Co8Ga (I4/mmm) was studied in r2SCAN meta-GGA, where its lattice constant a equals 7.514 Å, its lattice constant c equals 3.542 Å, its density equals 8.986 g/cm³ and its mean distance to the nearest neighbour equals 2.435 Å. Within r2SCAN meta-GGA, chalcopyrite zinc tin diarsenide (I-42d) (-1.5% equibiaxial strain in (001)) is found to have a volume of 24.9 Å³/atom. Experimentally, unstrained ZnSnAs2 (I-42d) has a volume of 25.04 Å³/atom (diffraction). Cu2CdSiSe4 (I-42m) was studied in DFT (PBEsol), where its energy of formation equals -0.36 eV/atom. Within GW (G0W0 from HSE06), Ag2BiSbO4 (C2) (fixed K2BiSbO4 cell) is found to have a computed smallest direct gap of 2.516 eV. Within MEAM (force field), Fe2Mn (Immm) (remark: not the ground state) is found to have a lowest optical phonon at the zone centre (negative if imaginary) of 140.1 cm⁻¹. FeSb2O6 (P-31m) (P-31m order with 67% unlike pairs) was studied in MACE-MPA-0 (machine-learned potential), where its volume equals 12.5 Å³/atom. TiS3 (Cmcm) was studied in DFT-LDA (remark: doubtful: the gap is so narrow that the bands may be crossed or inverted), where its computed band gap equals 0.06 eV. Measurements on TiS3 (P21/m) find a band gap of 1.3 eV. Within M06-SX, NiAgCuAl5 (P3m1) is found to have a computed band gap of 0.00 eV. LuGaCl6 (C2) (on the lattice of InGaCl6) was studied in rev-vdW-DF2, where its computed band gap equals 3.35 eV. Within DFT-LDA, Mg2Cd5S5Se2 (R3m) is found to have a computed band gap of 0.00 eV. Within HSE06 hybrid DFT, ordered Cd0.75Hg0.25Se (R3m) is found to have a volume of 29.2 Å³/atom. UPtSb (P63/mmc) was studied in MACE-MPA-0 (machine-learned potential), where its elastic constant C44 equals 44.47 GPa and its Poisson's ratio (Hill average) equals 0.403. Within DFT-LDA, gray elemental selenium (remark: doubtful: it relaxed to a cell whose proportions differ from the given one's by over 8%) is found to have a shear modulus (Hill average) of 26.30 GPa, a Young's modulus (Hill average) of 64.86 GPa and a Poisson's ratio (Hill average) of 0.233. In the lab, Se (P3121) shows a shear modulus of 9.2 GPa (trigonal, isotropic value for single-crystal data), a Young's modulus of 23.4 GPa (trigonal, isotropic value calculated from elastic data) and a Poisson's ratio of 0.27 (from measured elastic constants, ultrasonic). SiMnSe4 (C2/m) (+1% biaxial strain in the (100) plane, other dimensions held) was studied in optB86b-vdW, where its density of states within about 0.2 eV of the Fermi level equals 0.242 states/eV per atom, its spin polarisation near the Fermi level equals -14.36 % and its largest spin moment on one atom equals 2.900 μB. Within r2SCAN meta-GGA, MgZnPt6 (Fm-3m) (-0.8% biaxial strain in the (111) plane) is found to have a lattice constant a of 7.798 Å, a density of 17.65 g/cm³, a mean distance to the nearest neighbour of 2.744 Å, a shortest distance from Mg to its first shell of neighbours of 2.744 Å, a longest distance from Mg to its first shell of neighbours of 2.771 Å and a strain normal to the (111) plane of 0.649 %. HgCd4Te5 (R3m) was studied in DFT-LDA, where its shear modulus (Hill average) equals 15.12 GPa, its Young's modulus (Hill average) equals 40.84 GPa, its elastic constant C11 equals 69.78 GPa, its elastic constant C12 equals 35.35 GPa, its elastic constant C13 equals 31.24 GPa and its elastic constant C33 equals 73.47 GPa. Within DFT-LDA, Mo5Al2C2N (R-3m) (under an applied pressure of 15 GPa) is found to have a computed band gap of 0.00 eV. CsH5P2O8 (P-1) (+1.5% biaxial strain in the (100) plane) was studied in PET-OMat-S+D3(BJ) (machine-learned potential), where its volume equals 12.4 Å³/atom. As measured, unstrained CsH5P2O8 (P-1) has a volume of 12.22 Å³/atom (diffraction). Sr3Zn2Sn2 (Immm) (+1.5% biaxial strain in the (001) plane) was studied in r2SCAN meta-GGA, where its lattice constant a equals 4.670 Å, its lattice constant b equals 4.960 Å, its lattice constant c equals 19.13 Å, its density equals 4.729 g/cm³, its mean distance to the nearest neighbour equals 2.947 Å and its shortest distance from Zn to its first shell of neighbours equals 2.473 Å. Co2Pd6Ni (Fmmm) (-0.75% equibiaxial strain in (001)) was studied in EAM (force field), where its volume equals 13.6 Å³/atom. C20H17ClN2O4 (P1) (under an applied pressure of 4 GPa) was studied in MGGAC (remark: doubtful), where its mean electron mass equals 4.31 m_e. Ti4IrRh3As4 (P-43m) (on the lattice of Hf4IrRh3As4) was studied in DFT-LDA, where its mean electron mass equals 0.64 m_e. Within SevenNet-0 (machine-learned potential), BaCo4O7 (P63/m) (remark: not the ground state) is found to have a shear modulus (Hill average) of 29.57 GPa, a Young's modulus (Hill average) of 78.91 GPa, an elastic constant C11 of 139.9 GPa, an elastic constant C12 of 82.14 GPa, an elastic constant C13 of 43.52 GPa and an elastic constant C33 of 112.8 GPa. Within HSE06 hybrid DFT, In3NP2 (P3m1) (+0.8% equibiaxial strain in (0001)) is found to have a computed band gap of 0.00 eV. Within DFT (PBEsol), Mn2CoCd (F-43m) (remark: not the ground state) is found to have a density of 8.632 g/cm³, a mean distance to the nearest neighbour of 2.600 Å, a lattice constant a of 6.004 Å and a mean distance from the Cd site to its 8 nearest neighbours of 2.600 Å. Within BEEF-vdW, Y4AuZn (P4/mmm) is found to have a density of states within about 0.2 eV of the Fermi level of 1.587 states/eV per atom. MgBi2O6 (P42/mnm) (+1.5% [110] uniaxial strain) was studied in r2SCAN meta-GGA, where its volume equals 12.9 Å³/atom. Within r2SCAN meta-GGA, Ru3Pt2Ag (Cm) (+0.5% equibiaxial strain in (001)) is found to have a computed band gap of 0.00 eV. HfZr2Pt4As4 (Pm) was studied in SevenNet-l3i5 (machine-learned potential), where its lowest optical phonon at the zone centre (negative if imaginary) equals 42.49 cm⁻¹. Within r2SCAN meta-GGA, YFe2O6 (P-31m) is found to have a largest spin moment on one atom of 2.062 μB. beta-gallium sesquiselenide (+1% [001] uniaxial strain) was studied in PET-MAD-S 1.6 (machine-learned potential), where its volume equals 25.3 Å³/atom. Measurements on unstrained Ga2Se3 (Cc) find a volume of 24.56 Å³/atom (diffraction). Within DFT (PBEsol), tin difluoride (P4/nmm) is found to have a volume of 14.6 Å³/atom. Measurements on SnF2 (P212121) find a volume of 18.11 Å³/atom (diffraction).